CrScP (#129) / DFT-r2SCAN / heat of formation: -1.01 eV/atom
Li2AgNbO4 (I-42m) / DFT-r2SCAN / heat of formation: -2.14 eV/atom
YbAu2 (I4/mmm) / DFT-PBE / heat of formation: -0.73 eV/atom
CoF4 (cobalt tetrafluoride) (#109) / r²SCAN+U / heat of formation: -1.64 eV/atom
bismuthinite (bismuth(III) sulfide) / DFT-r2SCAN / heat of formation: -0.43 eV/atom; vs measured: formation enthalpy -143.1 kJ/mol (bismuthinite)
Nb6RhAu (Pm-3) / DFT-r2SCAN / heat of formation: -0.22 eV/atom
TlCu2Se2 (I4/mmm) / r²SCAN+rVV10 / heat of formation: -0.31 eV/atom; vs measured: formation enthalpy -118.6 kJ/mol, or -0.2459 eV/atom (298 K, EMF of cells with a Cu+ solid electrolyte)
SnZnMg4Sb2 (#160) / vdW-DF-cx / heat of formation: -0.22 eV/atom
Cu(OH)F (copper hydroxyfluoride) (#19) / DFT-r2SCAN / heat of formation: -1.30 eV/atom
TiAl2BeO6 (#4) / DFT-r2SCAN / heat of formation: -3.22 eV/atom
VKOF3 (#8) / r²SCAN+rVV10 / heat of formation: -3.08 eV/atom
Be4NaP3 (#164) / DFT-r2SCAN / heat of formation: -0.40 eV/atom
Be2NbTi (#225) / DFT-PBE / heat of formation: -0.03 eV/atom
Al9Ni2Sr (#191) / DFT-r2SCAN / heat of formation: -0.38 eV/atom
Sn2Pt4Sc3 (#189) / DFT-r2SCAN / heat of formation: -0.93 eV/atom
Fe4YLa3O12 (#6) / r²SCAN+U / heat of formation: -2.84 eV/atom
PbNaKCl6 (#163) / r²SCAN+rVV10 / heat of formation: -1.51 eV/atom
Ti2PS (#194) / DFT-PBE / heat of formation: -1.26 eV/atom
Ni4Co2U2O11 (I4/mmm) / r²SCAN+U / heat of formation: -2.06 eV/atom
CrGeO4 (#109) / DFT-HSE06 / heat of formation: -1.78 eV/atom
TiBe2 (titanium diberyllide) (#191) / DFT-r2SCAN / heat of formation: -0.16 eV/atom
MnSrCl5 (#47) / r²SCAN+U / heat of formation: -1.80 eV/atom
GeSiH2Cl6 (Pmc21) / r²SCAN+rVV10 / heat of formation: -1.01 eV/atom
NiCdF5 (#15) / DFT-HSE06 / heat of formation: -2.10 eV/atom